First-principles data

pyrochlore calcium pyrotantalate
functional: r2SCAN meta-GGA
average volume per atom: 12.9 Å³/atom
experimental value: volume 12.67 Å³/atom (diffraction)

Ruddlesden-Popper Ba4Zr3S10 in I4/mmm
functional: HSE06 hybrid DFT
calculated Eg^dir: 1.57 eV

Pd2InGa in P6_3/mmc
functional: r2SCAN, from the Fermi surface
mean plasma frequency: 6.02 eV

Ta9VO25 in I-4
functional: r2SCAN meta-GGA
rigidity modulus: 83 GPa
tensile modulus: 216 GPa

BiIrSe in P2_13
functional: r2SCAN+rVV10 with the gap of HSE06, with independent particles
193 nm k value of the film: 2.38
refractive index n of the film at 193 nm: 1.80

TiTa2Mo in F-43m, spin-orbit: if heavy
functional: the bands' velocities (r2SCAN, with PBEsol's spin-orbit correction)
plasma energy ħω_p calculated with r2SCAN, including any SOC shift: 7.45 eV

Zr6N in P-31m, (11-21) surface
functional: r2SCAN meta-GGA
WF: 3.76 eV

BaCdGeTe4 in Ama2
functional: MPB, on r2SCAN+rVV10 with the gap of HSE06
remark: the shortest wavelength that was tried
shortest wavelength with anomalous dispersion in a waveguide: 1128 nm

Fe5Co4Ge in C2/m
functional: Meep, on r2SCAN
wire grid polarizer contrast ratio at 365 nm: 33.5 dB
pass-axis transmittance of the wire grid at 365 nm: 67 %

YMnGaO5 in Pbam
functional: r2SCAN meta-GGA
Λ at κ_cum/κL = 0.5 (r2SCAN phonon BTE, 300 K): 78.8 nm
4ph scattering rate Γ_4ph normalised by the total rate for heat-carrying modes at 300 K (BTE with r2SCAN force constants): 2.6 %

MgNi4O8 in R3m
functional: r2SCAN+U
maximum on-site magnetic moment: 1.67 μ_B
net magnetization: 0.00 T
energy by which FM order is favored over the best competing order: -6 meV per magnetic atom

SrNd2O4 in Fd-3m
functional: r2SCAN meta-GGA
bulk modulus: 104 GPa

Ca7SnN6 (011) in Ibam
functional: r2SCAN meta-GGA
γ_surf: 1.06 J m-2

Ga4SnSb2Te in I-42m
functional: r2SCAN's bands fitted to HSE06's (with spin-orbit coupling)
Eg of the adopted band structure in HSE06 with spin-orbit interaction: 0.52 eV

Sr3Hg2 in P4/mbm
functional: r2SCAN meta-GGA
formation enthalpy: -0.48 eV atom⁻¹

Ca10InNb5O24 in P1
functional: G0W0@r2SCAN, with spin-orbit coupling where it matters, averaged at 300 K, over all directions
⟨me*⟩ (G₀W₀): 2.29 m_e

Cd4Se3S in Pmn2_1
functional: r2SCAN meta-GGA
bulk modulus: 53 GPa

GeSi3O8 (011) in Immm
functional: r2SCAN meta-GGA
γ_surf: 1.27 J m-2

Ti3ON in Pm
functional: r2SCAN meta-GGA
average volume per atom: 11.7 Å³/atom

arsenopyrite-type FeSbS
functional: Boltzmann equation in r2SCAN+rVV10
fraction of the phonon thermal conductivity carried by interband tunneling at 300 K (r2SCAN BTE): 0.54 %
κph anisotropy ratio (max/min, 300 K, r2SCAN-BTE): 1.21
minimum over directions of the lattice thermal conductivity κl at 300 K from r2SCAN Boltzmann transport: 16.81 W/mK
average frequency-normalised phonon linewidth at 300 K (Boltzmann transport, r2SCAN): 0.40 %
average lattice thermal conductivity at 300 K from the Boltzmann transport equation with r2SCAN: 18.09 W/mK

Mg2CdO3 in P-3m1, gap: HSE06, wavelength: 589, thickness: 500
functional: an independent-particle absorption spectrum (r2SCAN, shifted to HSE06's gap)
calculated optical absorption edge minus bandgap: 0.35 eV
index of refraction n for 589 nm light: 1.92
birefringence Δn at 589 nm: 0.065

Fe6Ge5 in C2/m
functional: r2SCAN, with independent particles
193 nm k value of the film: 2.69
refractive index n of the film at 193 nm: 1.87

MgZr2O5 in Cmcm
functional: HSE06 hybrid DFT
calculated bandgap energy: 6.10 eV

MgAl6O10 in Cm
functional: r2SCAN meta-GGA
average volume per atom: 9.3 Å³/atom

wurtzite boron phosphide
functional: Boltzmann equation in r2SCAN
fraction of the phonon thermal conductivity carried by interband tunneling at 300 K (r2SCAN BTE): 0.02 %
κph anisotropy ratio (max/min, 300 K, r2SCAN-BTE): 1.23
minimum over directions of the lattice thermal conductivity κl at 300 K from r2SCAN Boltzmann transport: 347.39 W/mK
average frequency-normalised phonon linewidth at 300 K (Boltzmann transport, r2SCAN): 0.15 %
orientationally averaged κ_lat at 300 K from r2SCAN: 400.5 W/mK
experimental value: BP (F-43m): thermal conductivity 490 W/(m K) (295 K, time-domain thermoreflectance)

silver ditungstate in P-1, temperature: 300
functional: Boltzmann equation in PET-MAD, on a structure that the potential relaxed and DFT didn't
κC/(κP + κC) at 300 K (phonon BTE, ML potential): 33.00 %
four-phonon scattering rate normalized to the total rate for heat-carrying phonons at 300 K (BTE with MLP force constants): 14.0 %
mean free path above which phonons carry half of the heat at 300 K (Boltzmann transport, machine-learned potential): 4.0 nm
a-axis lattice thermal conductivity at 300 K (BTE, machine-learned potential): 1.16 W/mK
bb component of the lattice thermal conductivity tensor at 300 K (BTE with MLIP force constants): 0.88 W/mK
c-axis phonon thermal conductivity κph at T = 300 K (Boltzmann transport equation, MLFF): 1.06 W/mK

BaPtSn2 in Cmcm
functional: Meep, on r2SCAN
extinction ratio of the wire-grid polarizer at 193 nm: 16.8 dB
wire grid polariser transmission at 193 nm: 28 %

ZrSeS in P3m1
functional: Boltzmann equation in r2SCAN+rVV10
fraction of the phonon thermal conductivity carried by interband tunneling at 300 K (r2SCAN BTE): 1.00 %
κph anisotropy ratio (max/min, 300 K, r2SCAN-BTE): 3.98
minimum over directions of the lattice thermal conductivity κl at 300 K from r2SCAN Boltzmann transport: 3.15 W/mK
average frequency-normalised phonon linewidth at 300 K (Boltzmann transport, r2SCAN): 2.40 %
average lattice thermal conductivity at 300 K (r2SCAN+rVV10): 9.4 W/mK

La4Bi3Se (10-1) in P2/c
functional: r2SCAN+rVV10
γ_surf: 0.63 J m-2

BaY2Si3O10 in P2_1/m
functional: PBE0
calculated Eg^dir: 7.43 eV
theoretical density: 4.26 g cm⁻³
decomposition energy (negative if stable): -5 meV atom⁻¹

GdTiSbO6 in P312
functional: r2SCAN+U
minimum optical phonon frequency at q = 0: 112 cm-1

Zn3Zr2O7 (001) in Cmc2_1
functional: r2SCAN meta-GGA
γ_surf: 1.33 J m-2